Calculated properties

| compound | space group | method | result | experiment |
|---|---|---|---|---|
| O9PdV3 | No. 15 | DFT (r2SCAN) | C11 65.1 GPa; C12 30.0 GPa; C13 14.7 GPa; C22 81.1 GPa; C23 27.0 GPa; C33 46.8 GPa | - |
| AuGa4Mg5 | No. 123 | DFT (r2SCAN) | Au 5d orbital occupancy per atom 9.8; DOS-weighted average of E − EF over occupied Au 5d states -5.20 eV; Ga 4s orbital occupancy per atom 1.6; DOS-weighted average of E − EF over occupied Ga 4s states -5.98 eV; Ga 4p orbital occupancy per atom 2.8; DOS-weighted average of E − EF over occupied Ga 4p states -3.08 eV | - |
| Sr2Te3O8 | C2/c | DFT (r2SCAN) | C44 4.1 GPa; C55 8.1 GPa; C66 9.9 GPa; C15 6.4 GPa; C25 6.0 GPa; C35 -6.3 GPa | - |
| α-O5V2 | No. 59 | GW (G0W0@r²SCAN) | theoretical Eg 3.36 eV | optical gap 2.47 eV (orthorhombic alpha-O5V2, powder, UV-Vis absorption) |